Calculated properties

AsNbO4 (space group Cmcm) by GGA-PBE => ΔE_f -1.96 eV/atom
HfTi3Si2Ge2 (space group Pmm2) by SCAN (remark: doubtful: it includes the strain energy of another functional's geometry) => ΔE_f -0.50 eV/atom
V6Fe4Al2B (space group Fd-3m) by GGA-PBE => ΔE_f -0.17 eV/atom
hexagonal GeSb2Te4 by GGA-PBE (remark: doubtful: it includes the strain energy of another functional's geometry) => ΔE_f -0.01 eV/atom; vs experiment: formation enthalpy = -79.14 kJ/mol (layered tetradymite-like, 298 K, silver-saturated, extrapolated from 455-505 K, EMF of galvanic cells)
CoPdCu (space group P3m1) by GGA-PBE => ΔE_f 0.09 eV/atom
MgTiO3 (space group I4/mcm) by SCAN (remark: doubtful: it includes the strain energy of another functional's geometry) => ΔE_f -3.06 eV/atom; vs experiment: MgTiO3 (R-3): formation enthalpy = -1570 kJ/mol (298 K, Kubaschewski's thermochemical tables)
Cs4MnNi3F12 (space group R-3m) by PBE+U => ΔE_f -2.73 eV/atom
Ba3HfTi2O9 (space group Pmm2) by SevenNet-0+D3(BJ) (machine-learned potential) => ΔE_f -3.31 eV/atom